First-principles data

formula & symmetry & case & functional & theoretical bandgap energy [eV] & expt. \\
\hline
PdSeS & Pca2$_{1}$, no. 29 & shear strain of +1.12% between the [010] and [001] directions & DFT (PBEsol) & 0.00 & unstrained PdSeS (PdS2 type): band gap = 0.65 eV \\
4H-germanium & - & - & LDA+SOC & 0.00 & - \\
4H-germanium carbide & - & input structure: variant 2 in space group P63mc & optB88-vdW & 2.15 & - \\
Mg$_{6}$LaCu & Amm2, no. 38 & at a pressure of 1.5 GPa & DFT (PBEsol) & 0.00 & - \\
Pt$_{3}$S$_{3}$Te$_{2}$Se & - & atomically thin sheet & DFT (PBE) & 1.12 & - \\
CdNi2O4 & Fd-3m & spins alternating (001) planes & WC & 0.00 & - \\
ScGaN$_{2}$ & C2/m, no. 12 & +2% biaxial strain parallel to (001) & DFT (PBEsol) & 1.03 & - \\
BaPbZr$_{2}$O$_{6}$ & I4mm, no. 107 & - & HSE06@PBE & 5.03 & - \\
Cu2CdSnO4 & P-3m1 & +1.5% biaxial strain in the (0001) plane, other dimensions held & hybrid DFT (HSE06) & 0.00 & - \\
CuAu-ordered Ga2PAs & P-4m2 & -3% biaxial strain in the (001) plane & DFT (PBEsol) & 0.80 & unstrained Ga2PAs (alloy, F-43m): band gap = 2.0 eV (300 K) \\
Hg$_{2}$ZnS$_{3}$ & C2, no. 5 & - & HSE06@PBE & 2.50 & - \\
HfZrTe2Se2 & - & freestanding sheet, in-plane strain: +0.8%, biaxial & hybrid DFT (HSE06) & 0.29 & - \\